First-principles data

r2SCAN predicts that W5Ge [P4/nmm] has a density of 17.56 g/cm³, a cohesive energy of 7.26 eV/atom and a states at Fermi level of 0.304 per eV per atom.

HSE06 gives anhydrous zinc sulfate [Pna21] a least vertical distance from the electrons' band to the next, near its edge, in HSE06, up to 5 eV of 1.90 eV.

r2SCAN predicts that CsSc16N16 [P-42m] has a formation energy of -2.02 eV/atom.

r²SCAN+rVV10 gives IrSiTe3 [P-31m] a magnetic moment of 0.00 μB/atom.

r²SCAN+U gives Ba16SrCu8Te7O48 [P4/mmm] (remark: the magnetic order is undecided) a largest atomic moment of 0.72 μB, a magnetisation of 0.00 T, a size of the spin polarisation at Fermi level of 0.00 % and a lead of parallel spins over the best other order of -23 meV per magnetic atom.

the study of adsorption in HSE06+D4 (starting from r²SCAN's structures) predicts that a zircon-type lutetium orthovanadate(100) slab [I41/amd] has an adsorption energy of H2O by HSE06+D4 of -0.91 eV, an adsorption energy of NH3 by HSE06+D4 of -1.10 eV and an adsorption energy of H2O less that of NH3 by HSE06+D4 of 0.19 eV.

r2SCAN predicts that Li3InV2O8 [R3] has a shear modulus of 26 GPa and a Young's modulus of 69 GPa.

r2SCAN predicts that NaTaS2 [P63/mmc] has a bulk modulus of 87 GPa.

r²SCAN+rVV10 gives a BiIn3Te2(001) slab [I4/mmm] a work function of 4.34 eV.

r2SCAN gives Cu2BeGeS4 [I-4] a volume of 17.1 Å³/atom.

r2SCAN predicts that ordered CdTe0.75S0.25 [I-42m] has a formation energy of -0.61 eV/atom.

r²SCAN+U gives La7Ni8ScO16(O2)8 [P1] a formation energy of -1.87 eV/atom.

r2SCAN gives Ca3Cd2As2Se2 [R-3m] an electronic permittivity by r2SCAN of 7.63.

r2SCAN gives an ordered OsGe0.25Si0.75(001) slab [P21] (remark: may be polar) a surface energy of 2.25 J/m2.

HSE06 predicts that HfW3Cl10 [Pnnm] has a computed least direct gap of 3.86 eV.

r²SCAN+rVV10 gives Ba6Bi2Mg2Te5 [R-3m] a formation energy of -1.67 eV/atom.

r2SCAN predicts that WIr8Pb [I4/mmm] has a formation energy of -0.11 eV/atom.

In the lab, ZrIr (Pm-3m) shows a volume of 18.26 Å³/atom (diffraction). r2SCAN predicts that CsCl-type ZrIr has a volume of 17.9 Å³/atom.

PBEsol predicts that CaY3CuAu3Si4 [P63/mmc] has a shear modulus of 49 GPa and a Young's modulus of 126 GPa.

r2SCAN gives ErScNi [Pmc21] a shear modulus of 23 GPa and a Young's modulus of 63 GPa.

r2SCAN gives UFeAs [Pnma] a shear modulus of 57 GPa and a Young's modulus of 145 GPa.

r2SCAN predicts that a TaWB2(111) slab [Amm2] has an adsorption energy of whole N2 in r2SCAN of -0.75 eV.

DD-RSH-CAM gives boron monoselenide [P63mc] a computed band gap by DD-RSH-CAM of 2.69 eV.

r2SCAN gives TbThPd [P42/mcm] (remark: 4f moments left out; the magnetic order is undecided) a magnetic moment of 0.08 μB/atom.

PBEsol gives a ScTi2Ir3(100) slab [C2/m] a surface energy of 2.08 J/m2.

As measured, Ca2MnO4 (K2NiF4 type) has an ordered moment of 2 μB (for Mn, neutron diffraction). HSE06 predicts that dicalcium manganate [Pbam] (remark: the magnetic order is undecided) has a largest atomic moment of 2.68 μB, a magnetisation of 0.00 T and a lead of parallel spins over the best other order of -1 meV per magnetic atom.

r²SCAN+rVV10 predicts that NaCa3GaAs2Te2 [P21/c] has a formation energy of -1.31 eV/atom.

r2SCAN gives Y2Pd5Si2 [P4/mmm] a formation energy of -0.97 eV/atom.

r2SCAN gives a Co2GaSnGe(0001) slab [P3m1] (spin polarization neglected) a surface energy of 0.88 J/m2.

r²SCAN+rVV10 predicts that Sr2Ta2O7 [Cmcm] has a density of 7.07 g/cm³, an energy above competing phases of -3 meV/atom and a cohesive energy of 7.06 eV/atom.

r2SCAN predicts that Mo2Al3Si [C2] has a formation energy of -0.31 eV/atom.

PBEsol predicts that CuAg17Zn12Al6 [Pm] has a magnetic moment of 0.00 μB/atom.